First-principles data

We ran PBEsol on CHf₂N₅Zr₄ (space group C2/m) and found that its volume is 11.8 Å³/atom.
We ran r2SCAN+SOC on a substitutional Zn impurity at the Ga site (Zn_Ga) (site 2 of 4) in Ca₃Ga₈ (space group Immm) (Zn doping level: 12.5%) and found that its density of states within about 0.4 eV of the Fermi level is 0.314 states/eV per atom.
When Ge₃Hf₂N₈Si (space group C2) is calculated with LDA (remark: doubtful: the cell and its end members may not have kept one structure), the energy of mixing from Ge3Si3N8 and Ge3Hf3N8 in the C2 structure is 0.504 meV/atom.
When AuCu2AsSe4 (space group P-42m) is calculated with PBE, the energy of formation is -0.06 eV/atom.
When a (001) slab of GaLuO₃ (space group C2/m) (11.9 Å thin film) is calculated with HSE06, the computed band gap is 3.23 eV.
We ran PBEsol on Ge₃N₈Sn₃ (space group R3̄m) and found that its lattice constant a is 6.098 Å and its lattice constant c is 15.11 Å.
When a neutral Ga vacancy defect (v_Ga) in θ-CuGa₂ (space group P4/mmm) (24-atom simulation cell) is calculated with r2SCAN, the density of states within about 0.4 eV of the Fermi level is 0.291 states/eV per atom.
Experimentally, FeO4Ta (P42/mnm) has an ordered moment of 2.96 μB (for Fe, 77 K). When FeO₄Ta (space group P2₁/c) is calculated with r2SCAN (remark: not the ground state), the largest spin moment on one atom is 4.161 μB.
When MoSi2-type CuHf₂ (space group I4/mmm) is calculated with WC, the density of states within about 0.2 eV of the Fermi level is 0.513 states/eV per atom and the mean Fermi velocity is 3.907 10⁵ m/s.
When AgLiMg₂ (space group Fm3̄m) is calculated with PBE+D3(BJ), the density of states within about 0.4 eV of the Fermi level is 0.327 states/eV per atom.
Measurements on Ge (Fd-3m) find a volume of 22.64 Å³/atom (298 K, diffraction). When diamond-cubic Ge is calculated with SevenNet-l3i5 (machine-learned potential), the volume is 23.8 Å³/atom.
We ran PBE on the (001) surface of rock-salt HfN (space group Fm-3m) (6.8 Å film) and found that its density of states within about 0.2 eV of the Fermi level is 0.344 states/eV per atom.
We ran LDA on a (110) slab of Heusler MnNi₂Sn (8.4 Å thin film) and found that its work function is 4.73 eV.
We ran PBE+D3(BJ) on an atomically thin sheet of AlNbTe₄ (space group P2/m) (1-layer) and found that its cleavage energy is 0.52 J/m2.
When a neutral Te-on-Hf antisite defect (Te_Hf) in a sheet of HfTe₂ (36-atom supercell, Te-rich conditions) is calculated with PBE (remark: doubtful: it includes the strain energy of another functional's geometry), the defect formation energy is 1.03 eV.
When a neutral Ga-on-Al antisite defect (Ga_Al) (site 1 of 5) in Al₅As₅GaP (space group Pm) (vs. pure elements, 24 atoms/cell) is calculated with PET-MAD-S 1.6 (machine-learned potential), the defect formation energy is 0.37 eV.
We ran r2SCAN+D4 on a sheet of BiSb3Se2Te4 (space group Cm) (1 layer) and found that its computed smallest direct gap is 1.162 eV.
We ran HSE06@PBE on a (112̄0) slab of K₄P₂Zn (space group R3̄m) (8.5 Å thin film) and found that its electron affinity is 2.34 eV.
When Ge₅STe₄ (space group Cm) is calculated with PET-OMat-S (machine-learned potential), the volume is 27.1 Å³/atom.
We ran PBEsol on Al substituting for Zn (6-fold site) in CaZn5 (space group P6/mmm) (10% Al) and found that its lattice constant a is 5.315 Å, its lattice constant c is 4.157 Å, its mean distance from the doped site to its 6 nearest neighbours is 2.600 Å and its change in volume per atom is 1.103 %.
We ran PBE+D3(BJ) on an atomically thin sheet of NbS₂Se₂W (space group Cm) (1-layer) and found that its mean distance to the nearest neighbour is 2.464 Å, its height between the outermost atoms is 3.282 Å, its lattice constant a is 3.307 Å and its lattice constant b is 5.736 Å.
We ran PBE on a neutral O vacancy (site 1 of 2) in HfZrSi2O8 (space group I-4m2) (36-atom cell, from the pure elements) and found that its defect formation energy is 5.64 eV.
When a (001) slab of NiO₂Sr (space group Cmcm) (7.4 Å thin film) is calculated with r2SCAN, the ionization energy is 3.23 eV.
When HfO2 (phase not stated) is measured, the band gap is 6.0 eV (gate dielectric). When the neutral Li interstitial (Liᵢ) in o-HfO₂ (space group Pca2₁) (24-atom simulation cell) is calculated with PBEsol, the computed widest gap near the Fermi level is 3.964 eV and the computed gap between filled and empty levels is 0.000 eV.